First-principles data

We ran r2SCAN+rVV10 on Zr₅GaBi₂ in P4/mmm, tetragonal and found that its formation energy is -0.31 eV per atom. We ran r2SCAN meta-GGA on BiOsO₄ in P-1, triclinic and found that its density is 9.94 g/cm³, its energy above competing phases is 8 meV/atom and its cohesive energy is 4.86 eV/atom. We ran r2SCAN meta-GGA on GeMoO₅ in Ima2, orthorhombic and found that its volume is 13.8 Å³ per atom. When TiF4 in I4/mmm is calculated with r2SCAN+U+rVV10, the formation energy is -3.54 eV per atom. Experiment gives TiF4 (Pnma) a formation enthalpy of -3.414 eV per atom (at 298 K). We ran r2SCAN+DMFT at 600 K with a fixed double counting, paramagnetic on CaFe₂Si₂ in I4/mmm, tetragonal (double counting: fixed, bands: r2scan, kelvin: 600) and found that its paramagnet's gap by DMFT is 0.0 eV, its paramagnet's largest lasting local moment along one axis by DMFT is 0.91 μB and its largest instantaneous local moment along one axis by DMFT is 1.91 μB. We ran r2SCAN meta-GGA on K₂Ba(O₂)₂ in I4/mmm, tetragonal and found that its electronic permittivity by r2SCAN is 3.66. We ran r2SCAN meta-GGA on La2YRhO6 in P21/m and found that its net magnetic moment is 0.00 μB per atom. When ordered CsGe₀.₅Si₀.₅ in P-42c, tetragonal is calculated with r2SCAN meta-GGA, the net magnetic moment is 0.00 μB per atom. We ran r2SCAN meta-GGA on Nb₂Cu₂B in Cmcm, orthorhombic and found that its net magnetic moment is 0.00 μB per atom. When LaPtNbO₆ in P2₁/m, monoclinic is calculated with r2SCAN meta-GGA, the volume is 13.5 Å³ per atom. When Ni₂FeCrO₅ in C2/m, monoclinic is calculated with r2SCAN+U, the shear modulus is 78 GPa and the Young's modulus is 205 GPa. When Sb₂Se₂S in P-3m1, trigonal is calculated with HSE06 hybrid DFT, the calculated least direct gap is 0.39 eV. When Sb2Se2S (alloy, Pnma) is measured, the band gap is 1.25 eV (nanostructure, optical absorption). We ran the learned potential PET-MAD, at its own relaxed structure and not DFT's on Sc₂Se₃ in Immm, orthorhombic and found that its volume in a learned potential, at its own relaxed structure is 24.48 Å³ per atom, its formation energy in a learned potential, at its own relaxed structures is -1.946 eV per atom and its energy above rivals in a learned potential, at its own relaxed structures is 33 meV per atom. When Pd₂Se₃ in P-31m, trigonal (without spin polarization) is calculated with r2SCAN+rVV10, the formation energy is -0.29 eV per atom. When Pt₃Hg₂Se₂ in R-3m, rhombohedral is calculated with r2SCAN meta-GGA, the shear modulus is 22 GPa and the Young's modulus is 61 GPa. We ran r2SCAN meta-GGA on MgZn3S4 in R3c and found that its formation energy is -0.94 eV per atom.